Computed values

When hcp Mg (P63/mmc) is calculated with r2SCAN meta-GGA, the density of states within about 0.2 eV of the Fermi level is 0.335 states/eV per atom.
When LuAuGe (#186) (+1.5% biaxial strain in the (0001) plane) is calculated with r2SCAN meta-GGA (remark: doubtful), the density of states within about 0.2 eV of the Fermi level is 0.109 states/eV per atom.
We ran DFT (PBEsol) on α-molybdenum diboride and found that its density of states within about 0.2 eV of the Fermi level is 0.484 states/eV per atom, its mean Fermi velocity is 6.572 10⁵ m/s, its shear modulus (Hill average) is 176.1 GPa, its Young's modulus (Hill average) is 446.6 GPa, its elastic constant C11 is 620.3 GPa and its elastic constant C12 is 143.4 GPa. As measured, MoB2 (phase not stated) has a Young's modulus of 569 GPa.
We ran DFT-LDA on AlB2-type scandium diboride (#191) (+2.25% shear strain between [11-20] and [1-100]) and found that its density of states within about 0.2 eV of the Fermi level is 0.305 states/eV per atom, its mean Fermi velocity is 6.035 10⁵ m/s, its energy relative to the unstrained cell is 3.660 meV/atom and its shear stress is 5.461 GPa.
When rocksalt titanium mononitride (+3.6% uniaxial strain along [001]) is calculated with r2SCAN meta-GGA, the density of states within about 0.2 eV of the Fermi level is 0.423 states/eV per atom, the mean Fermi velocity is 7.042 10⁵ m/s, the Drude plasma energy (mean over directions) is 7.718 eV, the Drude plasma energy (in the basal plane) is 7.852 eV, the Drude plasma energy (along c) is 7.443 eV and the resistivity times mean free path, ρλ (mean over directions) is 6.044 10⁻¹⁶ Ω m². In experiments on unstrained TiN (Fm-3m), the plasma energy is 7 eV.
When ordered Cd₀.₅Zn₀.₅O (#141) is calculated with DFT-LDA, the density of states within about 0.2 eV of the Fermi level is 0.022 states/eV per atom.
We ran r2SCAN meta-GGA on TaWMo (#156) and found that its density of states within about 0.2 eV of the Fermi level is 0.440 states/eV per atom, its mean Fermi velocity is 7.480 10⁵ m/s, its Drude plasma energy (mean over directions) is 6.963 eV, its Drude plasma energy (in the basal plane) is 6.798 eV, its Drude plasma energy (along c) is 7.283 eV and its resistivity times mean free path, ρλ (mean over directions) is 9.061 10⁻¹⁶ Ω m².
We ran optB86b-vdW on hcp osmium (-1.6% biaxial strain in the (0001) plane) and found that its density of states within about 0.2 eV of the Fermi level is 0.593 states/eV per atom, its mean Fermi velocity is 8.098 10⁵ m/s, its Drude plasma energy (mean over directions) is 8.760 eV, its Drude plasma energy (in the basal plane) is 8.345 eV, its Drude plasma energy (along c) is 9.536 eV and its resistivity times mean free path, ρλ (mean over directions) is 5.360 10⁻¹⁶ Ω m².
When Li2AgAl (F-43m) (on the lattice of Li2AgIn) is calculated with DFT-LDA, the density of states within about 0.2 eV of the Fermi level is 0.340 states/eV per atom and the mean Fermi velocity is 9.667 10⁵ m/s.
We ran vdW-DF-C09 on LaIn3 (Pm-3m) and found that its density of states within about 0.2 eV of the Fermi level is 0.481 states/eV per atom.
We ran DFT (PBEsol) on Ti2AlC MAX phase (P63/mmc) (+2% biaxial strain in the (0001) plane, other dimensions held) and found that its density of states within about 0.2 eV of the Fermi level is 0.331 states/eV per atom, its energy relative to the unstrained cell is 12.55 meV/atom and its mean in-plane stress, positive in tension is 7.077 GPa.
We ran DFT (PBE) on AlB2-type magnesium diboride (-0.5% uniaxial strain along [11-20]) and found that its density of states within about 0.2 eV of the Fermi level is 0.233 states/eV per atom, its mean Fermi velocity is 8.401 10⁵ m/s, its Drude plasma energy (mean over directions) is 7.040 eV, its resistivity times mean free path, ρλ (mean over directions) is 9.066 10⁻¹⁶ Ω m², its energy relative to the unstrained cell is 0.292 meV/atom and its uniaxial stress, positive in tension is -2.046 GPa. Experiment gives unstrained MgB2 (P6/mmm) a plasma energy of 6.3 eV (in the basal plane, 295 K, ellipsometry and reflectivity).
We ran DFT-LDA on HfC₂ (#191) and found that its density of states within about 0.2 eV of the Fermi level is 0.283 states/eV per atom and its mean Fermi velocity is 8.769 10⁵ m/s.
When B2 cobalt aluminide (#221) (at 10 GPa) is calculated with r2SCAN meta-GGA, the density of states within about 0.2 eV of the Fermi level is 0.325 states/eV per atom, the mean Fermi velocity is 3.489 10⁵ m/s, the Drude plasma energy (mean over directions) is 3.889 eV and the resistivity times mean free path, ρλ (mean over directions) is 19.36 10⁻¹⁶ Ω m².
We ran DFT-LDA on YP₆ (#221) (remark: doubtful) and found that its density of states within about 0.2 eV of the Fermi level is 0.602 states/eV per atom.
When NbRuAl₂ (#119) is calculated with r2SCAN+SOC, the density of states within about 0.2 eV of the Fermi level is 0.479 states/eV per atom and the mean Fermi velocity is 4.103 10⁵ m/s.